DFT results

According to PBEsol, ZrPt3Si3Ge (Pm) has an atomic volume of 16 A^3/atom. According to MACE-MPA-0 (machine-learned potential), KLaSnNbO6 (F-43m) (at 2.5 GPa) has an atomic volume of 13 A^3/atom. According to PBEsol, CuGaF4 (Cmmm) (at 1 GPa) has an atomic volume of 12 A^3/atom. At the PET-OMat-S+D3(BJ) (machine-learned potential) level, Ga2Te5 (I4/m) shows an atomic volume of 30 A^3/atom. According to PET-OMat-S (machine-learned potential), rock-salt RbI (Fm-3m) has an atomic volume of 53 A^3/atom. When RbI (Fm-3m) is measured, the volume is 49.21 Å³/atom (diffraction). According to PBEsol, CuGa2SnN4 (P-6m2) has an atomic volume of 12 A^3/atom. According to PBE, Co4GeSi3 (R3) (-0.5% biaxial strain in the (0001) plane) has an atomic volume of 11 A^3/atom. At the vdW-DF-cx level, full-Heusler TiFe2Sn shows an atomic volume of 13 A^3/atom. Measurements on it find a volume of 14.01 Å³/atom (diffraction).